Simulation summary

Q: What does r²SCAN give for neutral interstitial Cu (Cu_i) in hexagonal sodium antimonide (periodic cell with 24 atoms)?
A: The largest shift of a host atom is 2.644 Å.

Q: What does PBEsol give for a freestanding sheet of Ga2SeTe?
A: The mean in-plane Young's modulus of the sheet is 64.06 N/m.

Task: estimate the PBEsol result for L12 FeNi3(111) (space group Pm-3m) (film 4.0 angstroms in thickness) (remark: doubtful).
Answer: spin polarisation near the Fermi level -74.09 %

Q: What does PBEsol give for Ag2IBr (space group P4/mmm)?
A: The highest zone-centre vibration of the computed cell is 126.9 cm⁻¹ and the energy of mixing from AgBr and AgI in the Fm-3m structure is 5.234 meV/atom.

Task: estimate the PBEsol result for neutral antisite P on the In sublattice (P_In) (site 1 of 2) in AlIn3P4 (space group P-4m2) (32-atom cell, μ_i = μ_i(pure element)).
Answer: defect formation energy 2.23 eV

Q: What does PBEsol give for a thin (10-10)-oriented layer of TaN (tantalum nitride) (~8 Å thick, outermost Ta replaced by W)?
A: The computed band gap is 0.00 eV.

Q: What does LDA give for a neutral vacant O site (Va_O) in alpha-tin monoxide (32-atom simulation cell, O-rich chemical potentials)?
A: The defect formation energy is 4.10 eV.

Q: What does PBEsol give for Na substituting for Ta in TaWMoN3 (space group P3m1) (1 in 4)?
A: The density of states within about 0.4 eV of the Fermi level is 0.323 states/eV per atom.

Q: What does PBE give for MgO6PbSn2 (space group R3)?
A: The lattice constant a is 5.561 Å and the lattice constant c is 15.02 Å.

Q: What does PET-OMat-S (machine-learned potential) give for MoNi (space group P4/nmm) (remark: without LO-TO splitting)?
A: The top optical phonon is 226 cm-1.

Task: estimate the RPBE result for a sheet of Al4Ga2Se3S3 (remark: doubtful: it includes the strain energy of another functional's geometry).
Answer: energy of mixing from Ga2SeS and Al2SeS as such sheets -1.019 meV/atom

Task: estimate the rev-vdW-DF2 result for molybdomenite (lead selenite).
Answer: lattice constant a 4.522 Å, lattice constant b 5.563 Å, lattice constant c 6.615 Å, density 6.959 g/cm³, mean distance to the nearest neighbour 1.892 Å and β of the conventional cell 106.6 °
Experiment gives PbSeO3 (P21/m) a = 4.544, b = 5.514, c = 6.634 Å (single crystal, single-crystal X-ray diffraction, on the paper's own axes) and a density of 7 g/cm³ (monoclinic, 298 K).

Q: What does PBEsol give for BrCl4Li5 (space group I4/mmm)?
A: The lattice constant a is 3.642 Å and the lattice constant c is 25.65 Å.

Task: estimate the PBEsol result for Au5Sb (space group R32).
Answer: density of states within about 0.4 eV of the Fermi level 0.283 states/eV per atom

Q: What does PBEsol give for a Te atom occupying a P lattice site (Te_P) in Al2NP (space group R3m) (1 in every 7 substituted) (remark: doubtful: it includes the strain energy of another functional's geometry)?
A: The substitution energy is 1.79 eV.

Q: What does PBE give for HfO4Sr2(010) (space group Pbam) (film 10.3 angstroms in thickness)?
A: The electron affinity is 1.49 eV.